- CoNi₄Cu₅ (P-6m2), at 5 GPa: DFT-PBEsol density of states N(E) averaged over approximately EF ± 0.2 eV 0.888 states/eV per atom, degree of spin polarisation around EF -24.10 %, maximum site-projected spin moment 1.546 Bohr magnetons
- Al₃PAs₂ (Imm2): GFN1-xTB (tight binding) modulus of rigidity (Hill average) 31.73 GPa, aggregate Young's modulus Y (VRH) 82.45 GPa, Poisson's ratio (Hill) 0.299, empirically predicted hardness HV 4.792 GPa, aggregate compressional wave velocity VP 5.732 km s⁻¹, polycrystalline transverse sound velocity 3.069 km s⁻¹
- ordered InTe₀.₅Se₀.₂₅S₀.₂₅ (P3m1): DFT (LDA) volume per atom 30.4 Å³ per atom
- ZrTiN₂O (Cc): DFT (LDA) hole eff. mass (directional harmonic avg.) 1.438 m_e
- ordered TaAs₀.₅P₀.₅ (P-6m2), [11-20] axis strained uniaxially by +1%: DFT-PBEsol length of lattice vector a 3.327 Å, unit cell dimension c 6.759 Å, density ρ 11.92 g cm⁻³, average nearest-neighbour interatomic distance 2.538 Å, min. As–1NN distance 2.605 Å, maximum first-shell bond length around arsenic 2.609 Å
- MgIr2O4 (Fd-3m), +3% biaxial strain in the (001) plane: DFT-PBEsol (remark: doubtful) hole eff. mass (directional harmonic avg.) 3.590 m_e
- monoclinic CoGe, -1.2% (001) biaxial strain: DFT-PBE theoretical band gap Eg 0.00 eV [measured: unstrained CoGe (P213): band gap 0 eV (metallic, no gap)]
- ordered CaCl₀.₄Br₁.₆ (P4/n), same cell size and shape as Sr₅Cl₂Br₈: HSE06@PBE theoretical smallest direct gap 5.463 eV
- Pt₄Ni₂Ge₂Si (Amm2), -3% (001) biaxial strain: DFT-PBEsol maximum first-shell bond length around silicon 2.628 Å, strain component in the direction normal to (001) 3.709 %
- anticotunnite Cs₂Se, starting from the P21/c structure: DFT-PBE (remark: doubtful: it includes the strain energy of another functional's geometry) total energy with respect to the Fdd2 structure -62.78 meV per atom
- ordered CuInS₁.₅Se₀.₅ (C2): PET-OMat-S (machine-learned potential) modulus of rigidity (Hill average) 23.87 GPa, aggregate Young's modulus Y (VRH) 63.38 GPa
- ordered Hf₀.₅Zr₀.₂₅Ti₀.₂₅O₂ (P-42m): hybrid DFT (HSE06) theoretical band gap Eg 5.20 eV
- Mg₂HgIn₂Bi (Pm): MACE-MPA-0 (machine-learned potential) volume per atom 25.7 Å³ per atom
- W₂SnS₅Se, isolated sheet: HSE06@PBE (remark: doubtful) ionisation energy 5.78 eV
- HfWO₄ (P4/mmm): DFT-PBEsol volume per atom 10.1 Å³ per atom
- Cd₂HgBr₃I₃ (I-4m2): PBE+D3(BJ) (remark: doubtful) density of states N(E) averaged over approximately EF ± 0.2 eV 0.050 states/eV per atom
- ZrSe₂, isolated sheet, uniaxial ΔL/L0 = +6% along the in-plane direction orthogonal to a shortest lattice vector: PET-MAD-S 1.6+D3(BJ) (machine-learned potential) (remark: without LO-TO splitting) highest Γ-point phonon frequency 243 cm^-1
- Pb₂ZrSnO₆ (Amm2), +1% (001) biaxial strain: HSE06@PBE theoretical band gap Eg 3.37 eV
- TiSiC₂ (P3m1): DFT-PBEsol ΔHf -0.14 eV per atom
- FeCo₂Sn₃ (Cmmm), [100] axis strained uniaxially by +0.5%: PET-OMat-S (machine-learned potential) strain energy 0.122 meV per atom, applied uniaxial stress (σ > 0 for tension) 0.442 GPa
- ordered Hf₀.₂₅Ti₀.₇₅Si (Pmmm), +1.5% (010) biaxial strain: DFT-PBE volume per atom 15.6 Å³ per atom
- β-quartz SiO₂, +1% [0001] uniaxial strain, lateral dimensions fixed: CHGNet 0.3.0 (machine-learned potential) (remark: without LO-TO splitting) highest Γ-point phonon frequency 1128 cm^-1 [measured: unstrained SiO2 (rutile (stishovite), P42/mnm): highest zone-centre phonon 967 cm⁻¹ (Raman scattering)]
- ordered WS₀.₇₅Se₁.₂₅ (Pm), under +3.6% shear between [010] and [001]: GFN1-xTB (tight binding) theoretical smallest direct gap 1.623 eV
- RuAl₂ (I4/mmm), at 5 GPa: PET-OMat-S (machine-learned potential) volume per atom 13.6 Å³ per atom